Computed values

Experiment gives Sr2SnS4 (orthorhombic) a density of 3.66 g/cm³ (alternative orthorhombic cell, X-ray density). r²SCAN+rVV10 gives Sr2SnS4 (P2_1/m) an energy above hull of 54 meV/atom, a cohesive energy of 4.42 eV/atom, a density of 3.76 g/cm³ and a formation energy with spin-orbit coupling of -1.612 eV/atom.

DFT (r2SCAN) predicts that monoclinic KClO3 has a bulk over shear modulus of 1.86, a longitudinal sound speed of 3.72 km/s, a transverse sound speed of 2.08 km/s, a mean sound speed of 2.32 km/s, a Debye temperature of 268 K and a minimum lattice thermal conductivity of 0.66 W/(m K).

DFT (r2SCAN) predicts that Ba3Sc2O6 (I4/mmm) has an electron density of states mass of 2.1 m_e, an effective density of conduction states at 300 K of 7.4e+19 per cm³, a distance to the next conduction band of 2.14 eV, a hole mass of 1.6 m_e, a hole density of states mass of 2.7 m_e and an effective density of valence states at 300 K of 1.1e+20 per cm³.

DFT (r2SCAN) predicts that La6AsO12 (R-3) has a states at the Fermi level of 0.48 per eV per atom.

DFT (r2SCAN) gives Y2Zn3Sn3 (Pmmm) a states at the Fermi level per eV per atom of its element (Y 4d) of 0.56, a states at the Fermi level per eV per atom of its element (Zn 3d) of 0.007, a states at the Fermi level per eV per atom of its element (Sn 5s) of 0.067 and a states at the Fermi level per eV per atom of its element (Sn 5p) of 0.29.

DFT (r2SCAN) gives CsGd2F7 (Cmmm) a mean Bader charge (Cs) of 0.94 e, a mean Bader charge (Gd) of 2.35 e and a mean Bader charge (F) of -0.81 e.

r²SCAN+U gives Mg2TiTa2O8 (C2/c) a hole mass (along b) of 9.8 m_e and a hole mass (along c) of 10 m_e.

r²SCAN+rVV10 predicts that C19H12CoN4O4 (Cc) has a gap slope with pressure of 2.6 meV/GPa, a calculated gap slope with log volume of -0.04 eV, a calculated least direct gap slope with log volume of -0.03 eV, a log moment slope with log volume of 0.04 and a hydrostatic bulk modulus of 15.3 GPa.

DFT (r2SCAN) gives Ni15CuGe4 (P4/mmm) a magnetisation of 0.18 T and a spin polarisation at Fermi level of -69 %.

r²SCAN+U gives K2CoF6 (Fm-3m) a gap slope with pressure of -26.6 meV/GPa, a calculated gap slope with log volume of 0.66 eV, a calculated least direct gap slope with log volume of 0.51 eV, a log moment slope with log volume of 0.09 and a hydrostatic bulk modulus of 24.8 GPa.

DFT (r2SCAN) gives Ca2ScSbO6 (P2_1/m) a hole mass (along b) of 0.52 m_e, a hole mass (at 12° from the normal to the ab plane) of 9.4 m_e and a hole mass (at 12° from a) of 40 m_e.

DFT (r2SCAN) gives CaIrF6 (R-3) an other spins edge below the valence band top of 0.30 eV and an other spins edge above the conduction band bottom of 2.72 eV.

DFT (r2SCAN) predicts that TiAg3 (P4/nmm) has a volume of 17.2 Å³/atom.

DFT (r2SCAN) gives Er3Ir3Ga8 (Immm) a states at the Fermi level of 0.42 per eV per atom.

DFT (r2SCAN) predicts that BaSiF (R-3m) has a field gradient Vzz (F) of -0.009 ×10²¹ V/m² and a field gradient's asymmetry (F) of 0.00.

r²SCAN+U+rVV10 shifted to the HSE06 gap gives MgMn4Cr2O12 (C2) a refractive index at long wavelengths of 2.32, an electronic permittivity of 5.38, a refractive index at 589 nm of 2.47, a birefringence at long wavelengths of 0.402, a birefringence at 589 nm of 0.484 and a Abbe number of 9.5.

DFT (r2SCAN) gives ScZrFeSi2 (C2/m) a net moment of 0.00 μB/atom.

r²SCAN+rVV10 gives C8H10 (P2_1/c) a hole mass (at 2° from c) of 4.0 m_e, a hole mass (along b) of 26 m_e and a hole mass (at 2° from the normal to the bc plane) of 31 m_e.

Experiment gives RbI (Fm-3m) a refractive index of 1.6474 (at 589.3 nm) and an electronic permittivity of 2.63 (NaCl structure, square of refractive index). r²SCAN+rVV10 shifted to the HSE06 gap gives B1 RbI a refractive index at long wavelengths of 1.70, an electronic permittivity of 2.88, a refractive index at 589 nm of 1.73, a Abbe number of 27, an onset of direct absorption at 1 per μm of 4.94 eV and a calculated onset above band gap of 0.01 eV.

hybrid DFT (HSE06) predicts that Ca2SiO4 (P2_1/c) has a calculated least direct gap of 6.51 eV and a calculated band gap with spin-orbit coupling of 6.51 eV.

r²SCAN+rVV10 predicts that Ag2IrF8 (C2/m) has a mean Bader charge (Ag) of 1.13 e, a mean Bader charge (Ir) of 2.45 e and a mean Bader charge (F) of -0.59 e.

DFT (r2SCAN) predicts that V4CoIr4 (I4/mmm) has a states at Fermi level with spin-orbit coupling of 0.73 per eV per atom and a cohesive energy with spin-orbit coupling of 5.83 eV/atom.

r²SCAN+U predicts that KPbCeCl6 (P-31c) has a net moment of 0.11 μB/atom.

DFT (r2SCAN) gives Ba2BiZnO6 (Fm-3m) an interband ε2 (0.5 eV) of 9.6, an interband ε2 (0.75 eV) of 4.6, an interband ε2 (1 eV) of 3.6, an interband ε2 (1.25 eV) of 4.7, an interband ε2 (1.5 eV) of 3.3 and an interband ε2 (2 eV) of 1.5.

hybrid DFT (HSE06) gives HgZnTe2 (Pna2_1) a calculated least direct gap of 1.09 eV, a calculated band gap with spin-orbit coupling of 0.78 eV and a calculated least direct gap with spin-orbit coupling of 0.78 eV.

r²SCAN+rVV10 gives BaGaBi2 (C2/c) a reflectance (450 nm) of 55 %, a reflectance (550 nm) of 55 %, a reflectance (633 nm) of 51 % and a reflectance (650 nm) of 51 %.

r²SCAN+U+rVV10 shifted to the HSE06 gap predicts that FeVO4 (P-1) has an onset of direct absorption at 1 per μm of 3.54 eV, a calculated onset above band gap of 0.08 eV, an onset of direct absorption at 10 per μm of 3.72 eV, a direct absorption at 589 nm of 0.00 per μm and an efficiency of an ideal solar cell 0.5 μm thick by direct absorption of 1.1 %.

r²SCAN+rVV10 predicts that LaSnOTe2 (P4/nmm) has a permittivity at 633 nm (ε1) of 9.6 and a permittivity at 633 nm (ε2) of 5.3.

DFT (r2SCAN) predicts that LaIrPdSn2 (P4/nmm) has a reflectance (450 nm) of 45 %, a reflectance (550 nm) of 50 %, a reflectance (633 nm) of 50 % and a reflectance (650 nm) of 51 %.

DFT (r2SCAN) predicts that Cu3Ag (Pmmm) has a shear modulus of 32.4 GPa, a Young's modulus of 90.2 GPa, a Poisson ratio of 0.39, a density of 9.56 g/cm³, a hydrostatic bulk modulus of 140 GPa and a universal anisotropy index of 14.

DFT (r2SCAN) gives FeSn (C2/m) a mean Bader charge (Fe) of 0.04 e and a mean Bader charge (Sn) of -0.04 e.

r²SCAN+rVV10 gives Tl3Mn2ZrSe6 (C2/m) a states at the Fermi level of 0.31 per eV per atom.